DFT results

Calculations on CuFeO2 [C2/m, no. 12] with SevenNet-0 (machine-learned potential) (remark: doubtful) yield a volume of 11.8 Å³/atom. In the lab, CuFeO2 (R-3m) shows a volume of 11.41 Å³/atom (diffraction).
With HSE06 hybrid DFT, we obtain for ordered Ta0.5Nb0.5W0.5Mo0.5 [F-43m, no. 216] (+2.25% axial strain in the [001] direction) a volume of 16.7 Å³/atom.
With r2SCAN meta-GGA, we obtain for ordered In0.5Al0.5P0.25As0.75 [Cmm2, no. 35] a volume of 24.8 Å³/atom.
With MACE-MPA-0 (machine-learned potential), we obtain for ordered PbS0.25Se0.75 [C2/m, no. 12] a volume of 29.5 Å³/atom.
With DFT (PBEsol), we obtain for Si3Zr [Pm-3m, no. 221] a volume of 15.4 Å³/atom.
With r2SCAN meta-GGA, we obtain for ordered Hf0.5Zr1.5SnAs [P3m1, no. 156] a volume of 22.3 Å³/atom.
Calculations on NbO11PbTaV2 [R3m, no. 160] (+1% biaxial strain parallel to (0001)) with PET-MAD-S 1.6 (machine-learned potential) yield a volume of 15.5 Å³/atom.
Calculations on KScSSe [R3m] with SCAN+rVV10 yield a volume of 24.2 Å³/atom.
Calculations on Hf3NbRh12 [Im-3m, no. 229] (pressurized to 8 GPa) with r2SCAN meta-GGA yield a volume of 14.4 Å³/atom.
Calculations on C2InSiZr4 [P-6m2, no. 187] with r2SCAN meta-GGA yield a volume of 17.3 Å³/atom.
With PET-OMat-S (machine-learned potential), we obtain for AgGa5In [P4/mmm, no. 123] (+1.2% biaxial strain parallel to (110)) (remark: doubtful: it relaxed to a cell whose proportions differ from the given one's by over 8%) a volume of 21.3 Å³/atom.
Calculations on BiLaO6Sc2 [Pmn21, no. 31] with r2SCAN meta-GGA yield a volume of 13.3 Å³/atom.
Calculations on AlGa4InN6 [Cmmm, no. 65] (-0.8% axial strain in the [001] direction) with rev-vdW-DF2 yield a volume of 10.2 Å³/atom.
Calculations on Pb6STe5 [C2/m, no. 12] (-2% biaxial strain parallel to (010)) with PET-OMat-S (machine-learned potential) yield a volume of 33.2 Å³/atom.
With r2SCAN+rVV10, we obtain for Pt3V [P63/mmc, no. 194] (ferromagnetic (0001) planes stacked antiferromagnetically) a volume of 14.6 Å³/atom. In the lab, Pt3V (Pm-3m) shows a volume of 14.59 Å³/atom (diffraction).
Calculations on V2CoMg [F-43m] with PET-OMat-S (machine-learned potential) yield a volume of 13.8 Å³/atom.
With r2SCAN+D3(BJ), we obtain for CH3GeNO [Pnma, no. 62] a volume of 12.5 Å³/atom.
Calculations on FePt5 [Cmmm, no. 65] (FM spin arrangement) with DFT (PBEsol) yield a volume of 14.6 Å³/atom.
Calculations on C2GeMo4P [P-6m2, no. 187] with rVV10 yield a volume of 13.4 Å³/atom.
Calculations on Cu3Pt [Pmm2, no. 25] (-2% axial strain in the [010] direction) with PET-OMat-S (machine-learned potential) yield a volume of 12.9 Å³/atom.
With PBEsol+D3(BJ), we obtain for CdHgO6Zn4 [P3m1, no. 156] a volume of 13.0 Å³/atom.
Calculations on Ag5Hg4 [I4/mmm, no. 139] with DFT (PBEsol) yield a volume of 18.7 Å³/atom.
Calculations on LuMg3N3O3Sc2 [C2/m, no. 12] with HSE06 hybrid DFT yield a volume of 11.0 Å³/atom.
With HSE06 hybrid DFT, we obtain for LiCo2IO6 [R3] a volume of 9.7 Å³/atom.
Calculations on ordered Si0.5Ge0.5 [P-3m1, no. 164] with r2SCAN meta-GGA yield a volume of 21.3 Å³/atom.
With SCAN, we obtain for rock salt GeS a volume of 19.6 Å³/atom. Experiment gives GeS (Pnma) a volume of 20.48 Å³/atom (diffraction).
With MACE-MPA-0 (machine-learned potential), we obtain for orthorhombic Br3CsPb [Pnma, no. 62] (+2% axial strain in the [001] direction) a volume of 41.1 Å³/atom. In experiments on unstrained Br3CsPb (Pnma), the volume is 39.66 Å³/atom (293 K, diffraction).
With r2SCAN meta-GGA, we obtain for ordered In0.75Ga0.25P0.25As0.75 [R3m, no. 160] (pressurized to 4 GPa) a volume of 24.9 Å³/atom.
Calculations on ordered Al0.5Ga0.5VO4 [Cm, no. 8] with r2SCAN meta-GGA yield a volume of 11.0 Å³/atom.
With r2SCAN meta-GGA, we obtain for NaPdAu3C6N6 [P312] a volume of 16.8 Å³/atom.
With OFR2, we obtain for CdKSnTe4Tl [I222, no. 23] a volume of 32.5 Å³/atom.
Calculations on ordered Mg0.5Cd0.5S0.75Se0.25 [R-3m, no. 166] with SevenNet-0 (machine-learned potential) yield a volume of 20.0 Å³/atom.